MoSBr (P-1, triclinic); HSE06; theoretical minimum direct band gap 1.37 eV
TlP6Cl (Pc, monoclinic); r2SCAN+rVV10; theoretical density 3.75 g/cm³; cohesive energy 3.36 eV atom⁻¹
Ba3Li4Ge2N6 (C2/m, monoclinic); r2SCANh; ΔH_f -0.66 eV atom⁻¹
EuTcB4 (Cmmm); r²SCAN; theoretical density 7.63 g/cm³; decomposition energy ΔE_d (compound minus competing phases) -24 meV per atom; cohesive energy 6.03 eV atom⁻¹; N(E_F) 0.41 per eV per atom
RbSc(SeO3)2 (P63mc); PBE; mean atomic volume 17.9 Å3/atom [experiment: volume 16.57 Å³/atom (298 K, diffraction)]
tungsten trichloride (C2/m, monoclinic); r2SCAN+U+rVV10; magnetic moment 0.00 μB per atom
Be11Si2B6 (C222, orthorhombic); PBE; ΔH_f 0.01 eV atom⁻¹
LiTlCu2S2 (lithium thallium copper sulfide) (P4/nmm, tetragonal); r²SCAN; ΔH_f -0.58 eV atom⁻¹
NaHF5B (C2, monoclinic); HSE06; theoretical E_g 9.97 eV
FeRhGe (iron rhodium germanide) (F-43m, cubic); r²SCAN; highest magnetic moment on any atom 3.10 μB; magnetic polarization J 0.73 T; magnitude of the spin polarization at the Fermi level 100 %; magnetic energy difference ΔE = E_other − E_FM (lowest-energy other order) 146 meV per magnetic atom
AgBe3AlO5 (silver beryllium aluminum oxide) (R3m, rhombohedral); PET-OMAD, Reuss's bound at 300 K (on a structure that the potential relaxed and DFT didn't); MLFF Reuss bound on the bulk modulus at room temperature 183 GPa
Rb2Te7 (rubidium telluride) (R-3, rhombohedral); r2SCAN+rVV10; ΔH_f -0.41 eV atom⁻¹